At the r²SCAN level, ScCdO₂ in R3̄m shows a calculated band-gap energy of 0.00 eV.
According to r²SCAN, PdCo in R3̄m has a magnetic moment per atom of 1.11 μ_B/atom. Experimentally, PdCo (alloy, Fm-3m) has a saturation moment per atom of 1.165 μB (magnetic induction).
According to r²SCAN, the (1 0 1) face of IrGa₂O₆ in Pnnm has a work function Φ of 6.90 eV.
According to rev-vdW-DF2, Ga₈AuBr₈Cl₇ in P1 has a formation energy of -0.83 eV per atom.